formula  space group  measured  method  remark  result
ML InSe contacted by Tl(0001)  -  -  r2SCAN+rVV10 with HSE06 band edges  this method failed a lab check: a barrier's change between two contacts, against spectra  barrier height Φ$_{Bn}$ 0.0568 eV; barrier height Φ$_{Bp}$ 2.36 eV
ML PdSe$_{2}$ contacted by 1T-TaSe$_{2}$  -  -  r2SCAN+rVV10 with HSE06 band edges  this method failed a lab check: a barrier's change between two contacts, against spectra  barrier height Φ$_{Bn}$ 1.23 eV; barrier height Φ$_{Bp}$ 1.02 eV
Ru(10$\bar{1}$0)/BaF$_{2}$(111) stack, coincidence cell 2  -  -  r2SCAN+rVV10 with HSE06 band edges  this method failed a lab check: a barrier's change between two metals on one substrate  barrier height Φ$_{Bn}$ 3.02 eV; barrier height Φ$_{Bp}$ 5.81 eV
HgCdS2  Pna21  -  r2SCAN+rVV10  -  B$_{0}$ 62 GPa
Zr$_{3}$Te  No. 38  -  PBEsol  -  B$_{0}$ 97 GPa
Co$_{2}$MnSi(211)/LaCuOS(101)  -  -  r2SCAN+rVV10  -  minimum atom–atom distance between film and substrate 1.74 Å; interface dipole Δ 0.284 eV
ML PbI$_{2}$ contacted by Ru(10$\bar{1}$1)  -  -  r2SCAN+rVV10  the sheet didn't stay whole  unrelaxed work of separation W$_{sep}$ 1.72 J m-2; interfacial spacing 2.28 Å; WF of the contact 5.05 eV; change in E$_{vac}$ after adding the 2D layer -0.274 eV
Rh(111)/CuBSe$_{2}$(103)  -  -  r2SCAN+rVV10  -  minimum atom–atom distance between film and substrate 2.12 Å; interface dipole Δ 0.739 eV
CaZrO$_{3}$(001)/CuInS$_{2}$(110), coincidence cell 2  -  -  r2SCAN+rVV10  -  W$_{sep}$ 0.997 J m-2; minimum atom–atom distance between film and substrate 2.12 Å; interface dipole Δ -0.977 eV
RhIn  No. 191  RhIn (Pm-3m): volume 16.32 Å³/atom (diffraction)  a learned potential, on a structure that the potential relaxed and DFT didn't  -  volume after relaxation with a machine-learning interatomic potential instead of DFT 19.23 A^3/atom; MLIP formation energy (MLIP-relaxed structure, no DFT relaxation) -0.340 eV atom⁻¹; ML-potential decomposition energy (negative if stable, structure relaxed by the potential and not by DFT) 203 meV atom⁻¹
MgAg(110)/Bi$_{2}$In$_{4}$S$_{9}$(001)  -  -  r2SCAN+rVV10  -  minimum atom–atom distance between film and substrate 2.41 Å; interface dipole Δ -0.532 eV
Fm-3m NaCl(100) on P4/nmm LaSF(001), fit 2  -  -  r2SCAN+rVV10  -  W$_{sep}$ 0.221 J m-2; minimum atom–atom distance between film and substrate 3.02 Å; interface dipole Δ -0.443 eV
SrO(100)/TlAlF$_{4}$(001)  -  -  r2SCAN+rVV10  -  W$_{sep}$ 0.399 J m-2; minimum atom–atom distance between film and substrate 2.57 Å; interface dipole Δ -0.555 eV
Ni2Si on SiGe(001)  -  -  r2SCAN  -  specific interfacial energy 1.24 J m-2
monoclinic ZrO$_{2}$(110)/Sc$_{2}$Si$_{2}$O$_{7}$(110)  -  -  r2SCAN+rVV10  -  W$_{sep}$ 1.60 J m-2; minimum atom–atom distance between film and substrate 2.06 Å; interface dipole Δ -1.16 eV
IrPtBe$_{2}$  No. 225  -  r2SCAN  -  B$_{0}$ 256 GPa
hexagonal Co(0001)/TmAu(111)  -  -  r2SCAN+rVV10  -  W$_{sep}$ 2.85 J m-2; minimum atom–atom distance between film and substrate 2.62 Å; work function of Co minus that of TmAu 1.36 eV
KCl(100) on top of Ba$_{2}$OTe(001)  -  -  r2SCAN+rVV10 with HSE06 band edges  -  valence band offset ΔE$_{v}$ (positive if lower in Ba$_{2}$OTe) -2.99 eV; conduction band offset ΔE$_{c}$ (positive if lower in Ba$_{2}$OTe) 1.19 eV
NiCuAl$_{3}$  No. 156  -  PBEsol  -  B$_{0}$ 130 GPa
InP(110) on top of BaZrO$_{3}$(110)  -  -  r2SCAN+rVV10 with HSE06 band edges  -  valence band offset ΔE$_{v}$ (positive if lower in BaZrO$_{3}$) 2.64 eV; conduction band offset ΔE$_{c}$ (positive if lower in BaZrO$_{3}$) -0.655 eV
ZrB$_{12}$(110)/MgO(100)  -  -  r2SCAN+rVV10  -  minimum atom–atom distance between film and substrate 1.52 Å; interface dipole Δ 3.37 eV
ordered Hg$_{0.875}$Cd$_{0.125}$Ga$_{2}$O$_{4}$  No. 215  -  r2SCAN  -  V/N 12 A^3/atom
HfSSe on WSSe  -  -  HSE06 with r2SCAN's spin-orbit shift  -  calculated energy gap of WSSe 1.90 eV; calculated energy gap of HfSSe 1.41 eV
MgO(100)/OsSb$_{2}$(101)  -  -  r2SCAN+rVV10  -  W$_{sep}$ 0.741 J m-2; minimum atom–atom distance between film and substrate 2.36 Å; interface dipole Δ -1.81 eV